Calculated properties

Compound & Symmetry & System & Functional & Remark & Result & measured \\
\hline
Sr2RuH6 & Fm-3m & +1% biaxial strain in the (001) plane & r2SCAN+D3(BJ)-ATM & - & static dielectric constant ε0 9.9 & - \\
Ag1 Cu1 In1 & No. 107 & biaxially strained by -4.5% in the (100) plane, cell otherwise fixed & PBEsol & without LO-TO splitting & top zone-centre optical mode 202 cm⁻¹ & - \\
Ti4AlC2Se & P-6m2 & on the lattice of Ti4GaC2Se & HSE12 & - & theoretical band gap 0.00 eV & - \\
Ca1 Cd3 O4 & No. 47 & - & r2SCAN & - & ρ 6.951 g/cm3; average nearest-neighbor distance 2.357 Å; lattice parameter along the a axis 3.353 Å; lattice constant b 4.735 Å; unit cell dimension c 6.641 Å; average Ca-site bond length (6 nearest neighbors) 2.364 Å & - \\
Ta2NbPt & Fm-3m & - & SevenNet-0 (machine-learned potential) & - & vL (polycrystal) 3.881 km/s; transverse sound velocity vt of the polycrystalline aggregate 1.002 km/s; θD^el 131.6 K & - \\
ordered Sn₀.₅Ge₀.₁₂₅Si₀.₃₇₅ & No. 25 & - & r2SCAN+SOC & - & cell volume per atom 27.5 Å^3/atom & - \\
clinosafflorite (cobalt diarsenide) & - & - & LDA & - & cell volume per atom 14.7 Å^3/atom & volume 15.42 Å³/atom (diffraction) \\
Co2HfGa & P4/mmm & - & LAK & - & mean density of states in a window of roughly ±0.2 eV centred on EF 0.555 states/eV per atom; ⟨vF⟩ 3.427 10⁵ m/s & - \\